Calculated properties

According to DFT (LDA), Br1 C1 N1 in Pmmn, orthorhombic (at 2 GPa) has a theoretical band gap of 3.6 eV.
At the DFT (PBEsol) level, Al3NPAs in Imm2 (+0.5% uniaxial strain along [010]) shows a lowest optical phonon at the zone centre (negative if imaginary) of 96.36 cm⁻¹, a mean lattice thermal conductivity at 300 K of 19.52 W/(m K) and a mean lattice thermal conductivity at 300 K with a single isotope of each element of 19.52 W/(m K).
According to DFT (r2SCAN), Sr2LuAsO6 in C2/m (remark: doubtful) has a hole mass (harmonic mean over directions) of 2.152 m_e.
According to DFT (r2SCAN), Hf2 N4 Nb1 Zr1 in P-6m2, hexagonal has a resistivity at 300 K of 47 μΩ cm.
According to DFT (r2SCAN), Al1 Co2 Si2 in P-3m1, trigonal (remark: without LO-TO splitting) has a highest zone-center phonon frequency of 445 cm⁻¹.
According to hybrid DFT (HSE06), Ir2 Ta1 V1 in I-4m2, tetragonal has a lowest optical phonon at the zone centre (negative if imaginary) of 115.4 cm⁻¹.
According to hybrid DFT (HSE06), Al1 Ca1 Cu1 Y1 in F-43m, cubic has an elastic constant C44 of 44.72 GPa, a Poisson's ratio (Hill average) of 0.271, a longitudinal speed of sound in a polycrystal of 4.819 km/s, a transverse speed of sound in a polycrystal of 2.703 km/s and an elastic Debye temperature of 312.2 K.
At the hybrid DFT (HSE06) level, Au1 Ca2 Pd3 in R-3m, rhombohedral shows a theoretical band gap of 0.0 eV.
According to rVV10, Ga2Al2Te3S3 in Cm has a volume of 25 Å³ per atom.
At the hybrid DFT (HSE06) level, I1 Li2 O6 Y1 in R-3, rhombohedral (at 12 GPa) shows a theoretical smallest direct gap of 5.535 eV.
At the hybrid DFT (HSE06) level, ordered Cd0.25Hg0.25Zn0.5Te in I-4, tetragonal (remark: without LO-TO splitting) shows a highest zone-center phonon frequency of 174 cm⁻¹.
At the DFT (r2SCAN) level, ZrTi2Si2 in P4/mbm shows a density of states within about 0.2 eV of the Fermi level of 0.738 states/eV per atom.
At the PET-MAD-S 1.6 (machine-learned potential) level, ordered In0.75Al0.25P0.5As0.5 in R3m, rhombohedral shows a formation energy of -0.4 eV per atom.
According to DFT (PBEsol), Ga4AlPAs4 in R3m (remark: doubtful) has a static dielectric constant of 14.
At the SCAN+rVV10 level, Ti3CuN in P63/mmc (on the lattice of Ti3AuN) shows a density of states within about 0.2 eV of the Fermi level of 0.736 states/eV per atom.
At the DFT (r2SCAN) level, LuAuTe2 in R-3m shows a theoretical band gap of 1.0 eV.
At the DFT (r2SCAN) level, Al1 C2 Nb3 in P63/mmc, hexagonal shows a resistivity from phonons at 300 K (in the basal plane) of 50.83 μΩ cm, a resistivity from phonons at 300 K (along c) of 85.94 μΩ cm, an electron-phonon coupling constant λ of 0.423 and an electrons' mean free path at 300 K of 5.883 nm.
At the DFT (PBEsol) level, C4 Mo1 Si1 V2 in P3m1, trigonal (-0.5% biaxial strain in the (0001) plane) shows a volume of 11 Å³ per atom.
According to optB86b-vdW, Nb4GaSi in I422 (remark: doubtful: it includes the strain energy of another functional's geometry) has a formation energy of -0.4 eV per atom.
When ZnV2O6 (C2/m) is measured, the smallest direct gap is 2.6 eV (powder, diffuse reflectance). At the DFT (PBEsol) level, ZnV2O6 (zinc metavanadate) in Amm2, orthorhombic shows a theoretical smallest direct gap of 1.528 eV.
According to mBEEF, Ca2 S3 Y1 in P-3m1, trigonal (+3% uniaxial strain along [0001], other dimensions held) has a density of states within about 0.2 eV of the Fermi level of 0.233 states/eV per atom, an energy relative to the unstrained cell of 7.983 meV/atom and a uniaxial stress, positive in tension of 3.498 GPa.
At the DFT (LDA) level, As1 Hf2 Si1 Te2 in P-4m2, tetragonal shows a theoretical band gap of 0.0 eV.
At the DFT (PBEsol) level, Ag1 Hg1 P1 Te4 in Pc, monoclinic shows a shear modulus (Hill average) of 15.58 GPa, a Young's modulus (Hill average) of 41.40 GPa, a Poisson's ratio (Hill average) of 0.329, a longitudinal speed of sound in a polycrystal of 2.972 km/s and a transverse speed of sound in a polycrystal of 1.501 km/s.
According to r2SCAN+rVV10, SnPbGe2Te6 in P312 (-0.5% biaxial strain in the (0001) plane) has a lattice constant a of 7.195 Å, a lattice constant c of 7.383 Å, a density of 6.205 g/cm³, a mean distance to the nearest neighbour of 2.656 Å, a shortest distance from Te to its first shell of neighbours of 2.579 Å and a longest distance from Te to its first shell of neighbours of 2.579 Å.